Calculated properties

rigid-ion Morse (force field) run on Si2GeO6 (#5) finished: V/N = 13.7 Å³ per atom
DFT (PBE) run on GaAl5P5As (#8) finished: a = 17.07 Å, lattice parameter b = 3.921 Å, lattice parameter c = 7.841 Å, crystal density = 2.823 g/cm³, average nearest-neighbor distance ⟨d_NN⟩ = 2.389 Å, conventional unit cell angle β = 103.3 °
DFT (PBEsol) run on intermetallic Ni2Cu (#139) finished: net magnetic moment μ = 0.30 μ_B/atom
DFT (PBE) run on CuPt-ordered GaAlAs2 (remark: without LO-TO splitting) finished: highest Γ-point phonon frequency = 349 1/cm
DFT (PBEsol) run on gallium cadmium indium oxide GaCdInO4 (#160), 7.5 GPa (remark: doubtful) finished: hole effective mass m_h* harmonically averaged over directions = 1.083 m_e
GW (G0W0 from PBE) run on SnSi7 (P-43m), +1% uniaxial strain along [110] finished: calculated smallest direct gap = 0.599 eV
PBEsol+D3(BJ) run on lead zinc oxide Pb2ZnO3 (#12) finished: electron effective mass = 0.72 m_e
SevenNet-0 (machine-learned potential) run on gallium aluminum arsenide Ga2AlAs3 (#44), uniaxial strain ε = -0.8% along [010] finished: V/N = 23.6 Å³ per atom
DFT (r2SCAN) run on HfNb2CN2 (#164) finished: V/N = 11.4 Å³ per atom
DFT (PBE) run on neodymium nickel carbide Nd3Ni13C2 (#191) finished: formation energy from the elements = -0.23 eV/atom
hybrid DFT (HSE06) run on Cs2HgSe (Fm-3m) finished: calculated VBM–CBM gap = 2.28 eV
DFT (PBEsol) run on Y2In3BN6 (Cm) (remark: doubtful) finished: hole effective mass m_h* harmonically averaged over directions = 1.319 m_e
SevenNet-0 (machine-learned potential) run on sodium silver iodide Na2AgI3 (#164), (0001)-plane biaxial strain: +1.6%, cell clamped out of plane finished: softest optical mode frequency at q = 0 (negative if unstable) = -30.07 1/cm
HSE06@PBE run on hafnium zirconium oxide Hf3ZrO8 (#111), -1.5% (001) biaxial strain finished: calculated smallest direct gap = 6.562 eV
DFT (PBE) run on monoclinic dirubidium molybdate, uniaxial strain ε = +1% along [100] finished: V/N = 21.4 Å³ per atom [lab value: unstrained Rb2MoO4 (C2/m): volume = 20.24 Å³/atom (diffraction)]
DFT (r2SCAN) run on In2GaAs2Sb (#8), +0.8% (100) biaxial strain finished: strain energy = 1.246 meV/atom, mean biaxial stress (tension positive) = 0.895 GPa
PET-OMat-S (machine-learned potential) run on Ta4VC5 (R-3m), +2% biaxial strain in the (0001) plane, other dimensions held finished: strain energy = 18.07 meV/atom, mean biaxial stress (tension positive) = 12.75 GPa
DFT (PBEsol) run on Mg5Zn2O7 (C2/m) finished: polycrystalline transverse sound velocity = 4.805 km s⁻¹, θ_D from elastic constants = 750.0 K
TPSS run on ruthenium iridium oxide RuIr3O8 (#12), shear strain of +4.5% between the [001] and [100] directions finished: D(E) averaged from about 0.4 eV below to about 0.4 eV above E_F = 0.468 states/eV per atom
PBE0@PBE run on calcium magnesium fluoride Ca2MgF6 (#71) finished: calculated smallest direct gap = 9.905 eV
r2SCAN+rVV10 run on Re2O4Cl5 (P1), +0.75% biaxial strain in the (001) plane finished: V/N = 21.5 Å³ per atom [lab value: unstrained Re2O4Cl5 (P1): volume = 22.82 Å³/atom (diffraction)]
PBE+D3 run on paraguanajuatite (bismuth triselenide) finished: softest optical mode frequency at q = 0 (negative if unstable) = 42.82 1/cm
DFT (PBE) run on RbYCr2O6 (P4/mmm), spins alternating (001) planes finished: net magnetic moment μ = 0.00 μ_B/atom
DFT (PBE) run on B31 nickel monosilicide finished: a = 5.195 Å, lattice parameter b = 3.354 Å, lattice parameter c = 5.628 Å, crystal density = 5.878 g/cm³, average nearest-neighbor distance ⟨d_NN⟩ = 2.289 Å, d_min(Si–first shell) = 2.289 Å [lab value: a = 5.173, b = 3.338, c = 5.605 Å (diffraction, on the paper's own axes), density = 5.97 g/cm³ (orthorhombic, calculated from X-ray lattice constants)]
DFT (r2SCAN) run on c-hafnium dioxide finished: calculated smallest direct gap = 4.287 eV [lab value: HfO2 (monoclinic, P21/c): smallest direct gap = 5.61 eV (powder, 300 K, diffuse reflectance)]
DFT (r2SCAN) run on SiSn (P63/mmc) finished: V/N = 22.5 Å³ per atom
MACE-MPA-0 (machine-learned potential) run on Ni2GaAl2 (P3m1) finished: V/N = 13.9 Å³ per atom
PBE+D3(BJ) run on AgH4GaO4 (#10) (remark: doubtful: the differences between the cells may be largely numerical noise or rounding) finished: electron effective mass = 0.37 m_e
SevenNet-0 (machine-learned potential) run on iridium platinum nickel silicide IrPt3Ni4Si8 (#6) finished: formation energy from the elements = -0.60 eV/atom
EAM (force field) run on intermetallic FeCoPt (#156) finished: elastic stiffness coefficient c44 = 43.95 GPa, Hill-averaged Poisson ratio = 0.374, v_L (polycrystal) = 4.158 km s⁻¹, polycrystalline transverse sound velocity = 1.862 km s⁻¹, θ_D from elastic constants = 270.9 K
PET-OMat-S (machine-learned potential) run on cadmoselite (cadmium(II) selenide), uniaxial strain ε = -1% along [0001] finished: strain energy = 0.520 meV/atom, σ_uniaxial (tensile > 0) = -0.566 GPa
DFT (r2SCAN) run on thallium arsenic selenide (#160), 1 GPa finished: V/N = 28.8 Å³ per atom [lab value: Tl3AsSe3 (R3m) at ambient pressure: volume = 28.50 Å³/atom (diffraction)]